At the r2SCAN+SOC level, triclinic NbMoWPt$_{2}$Si$_{6}$ (space group P1, No. 1) (P1-ordered, unlike-pair fraction 100%) (remark: doubtful: it includes the strain energy of another functional's geometry) shows an energy relative to the ordered Cm structure of 0.121 meV atom⁻¹.
According to DFT-PBEsol, tetragonal Cu$_{2}$ZnPbS$_{4}$ (space group I-42m, No. 121) (remark: doubtful: it relaxed to a cell whose proportions differ from the given one's by over 8%) has a near-Fermi-level density of states (DOS, window half-width ≈ 0.2 eV) of 0.286 states/eV per atom.
At the TASK level, Li2AgAsI6 (space group R-3) (at 2 GPa) shows a calculated smallest direct gap of 2.593 eV.
According to DFT-PBEsol, Sr4Al5La (space group P4/mmm) has a bulk modulus B$_{0}$ of 36 GPa.
At the PBEsol+SOC level, MnCuZn6 (space group P4/mmm) shows a net magnetic moment μ of 0.38 μB/atom.
At the DFT-PBEsol level, orthorhombic Ti$_{4}$MoGeSi$_{2}$ (space group Imm2, No. 44) shows a V/N of 14.7 Å3/atom.
At the DFT-PBEsol level, monoclinic PbCaFeN$_{2}$ (space group C2/m, No. 12) (remark: doubtful) shows an average of the 4 shortest interatomic distances from the Pb site of 2.641 Å.
At the DFT-r2SCAN level, orthorhombic CoRh$_{3}$Cu$_{4}$Al$_{8}$ (space group Imm2, No. 44) (+1.5% (001) biaxial strain) shows a near-Fermi-level density of states (DOS, window half-width ≈ 0.4 eV) of 0.131 states/eV per atom and a mean in-plane stress (negative in compression) of 5.368 GPa.
At the DFT-r2SCAN level, tetragonal Nb$_{5}$Mn (space group P4/mmm, No. 123) shows a near-Fermi-level density of states (DOS, window half-width ≈ 0.2 eV) of 0.922 states/eV per atom.
According to SevenNet-l3i5 (machine-learned potential), RuCu3Al (space group I4mm) (remark: without LO-TO splitting) has a highest phonon wavenumber at q = 0 (without LO–TO splitting) of 296 1/cm.
According to PBEsol+SOC, tetragonal LaMn$_{2}$Sn$_{2}$ (space group I4/mmm, No. 139) has a net magnetic moment μ of 0.00 μB/atom.
According to DFT-PBEsol, hexagonal TiB$_{2}$ has a ΔE$_{f}$ of -1.12 eV/atom. When TiB2 (P6/mmm) is measured, the formation enthalpy is -71 kcal/mol (C32, hexagonal).
At the HSE06+D3(BJ) level, trigonal Ge$_{3}$S$_{4}$Te$_{2}$ (space group P3m1, No. 156) (+0.5% (0001) biaxial strain) shows a calculated bandgap of 0.00 eV.
According to DFT-HSE06, a 2D sheet of Sn$_{2}$ZrS$_{6}$ (remark: doubtful: it includes the strain energy of another functional's geometry) has a ΔE$_{f}$ of -0.81 eV/atom.
According to DFT-r2SCAN, orthorhombic Ti$_{2}$NbN$_{3}$ (space group Immm, No. 71) (-1% (010) biaxial strain) has a near-Fermi-level density of states (DOS, window half-width ≈ 0.2 eV) of 0.415 states/eV per atom, a total energy per atom referenced to zero strain of 4.941 meV atom⁻¹ and a mean in-plane stress (negative in compression) of -7.791 GPa.
At the DFT-HSE06 level, orthorhombic CeNi (space group Cmcm, No. 63) shows a calculated bandgap of 0.00 eV. In experiments on it, the band gap is 0 eV (a metal, no gap).
According to CHGNet 0.3.0+D3(BJ) (machine-learned potential), tetragonal MgAg$_{2}$ZrSe$_{4}$ (space group I-4, No. 82) (+3.6% (001) biaxial strain) has a total energy per atom referenced to zero strain of 1.660 meV atom⁻¹ and a mean in-plane stress (negative in compression) of 0.212 GPa.
At the DD-RSH-CAM level, rock-salt GaN (-0.75% (110) biaxial strain) shows a calculated smallest direct gap of 4.410 eV. As measured, unstrained GaN (2H, P63mc) has a band gap of 3.39 eV (direct).
At the DFT-HSE06 level, V6CrRu (space group Cmmm) (at 5 GPa) shows a calculated bandgap of 0.00 eV.
At the DFT-HSE06 level, monoclinic KAuPSe$_{3}$ (space group C2/m, No. 12) shows a V/N of 28.7 Å3/atom.
At the DFT-r2SCAN level, hexagonal Ti$_{3}$GeN$_{2}$ (space group P6$_{3}$/mmc, No. 194) (-0.75% (11-20) biaxial strain) shows a V/N of 11.5 Å3/atom.
According to PBEsol+SOC, NbCo2Sn (space group Fm-3m) has a near-Fermi-level density of states (DOS, window half-width ≈ 0.2 eV) of 1.277 states/eV per atom, a maximum local spin moment of 0.852 Bohr magnetons and a maximum magnitude of the site-projected orbital moment of 0.050 Bohr magnetons.
At the DFT-HSE06 level, MgPbP2 (space group I-42d) (+1.6% uniaxial strain along [001]) shows a calculated bandgap of 1.12 eV.
According to SevenNet-0 (machine-learned potential), orthorhombic Ta$_{4}$IrCu$_{3}$ (space group Pmmm, No. 47) (+0.75% [010] uniaxial strain) has a total energy per atom referenced to zero strain of 0.157 meV atom⁻¹ and a σ (uniaxial, tension positive) of 0.444 GPa.
According to DFT-PBEsol, monoclinic Pt$_{2}$Pd$_{5}$ (space group C2/m, No. 12) (+2% biaxial strain parallel to (001), zero out-of-plane strain) has a near-Fermi-level density of states (DOS, window half-width ≈ 0.2 eV) of 2.050 states/eV per atom, a total energy per atom referenced to zero strain of 17.02 meV atom⁻¹ and a mean in-plane stress (negative in compression) of 8.743 GPa.
At the DFT-PBEsol level, Hf2ZrGeO8 (space group I-42m) shows a ΔE$_{f}$ of -3.18 eV/atom.
At the SevenNet-0 (machine-learned potential) level, monoclinic Fe$_{2}$Co$_{3}$Pt$_{4}$ (space group C2/m, No. 12) (remark: without LO-TO splitting) shows a highest phonon wavenumber at q = 0 (without LO–TO splitting) of 191 1/cm.
At the HSE06+D3 level, monoclinic KSbI$_{4}$ (space group C2/m, No. 12) (+0.75% (100) biaxial strain) shows a calculated bandgap of 2.02 eV.
At the RPA@PBEsol level, tetragonal Fe$_{3}$Ni (space group P4/mmm, No. 123) (remark: doubtful: it includes the strain energy of another functional's geometry) shows a ΔE$_{f}$ of -0.04 eV/atom.
At the TASK level, GeSi4C4Sn (space group I-4) shows an orientationally averaged effective hole mass (harmonic average) of 0.673 m_e.
At the HSE06+D3 level, rhombohedral S (space group R-3, No. 148) (at a pressure of 1.5 GPa) shows a calculated smallest direct gap of 3.230 eV.
According to DFT-PBEsol, Pt3S3TeSe2 (space group Cm) (-0.8% biaxial strain in the (001) plane) has a calculated bandgap of 0.00 eV.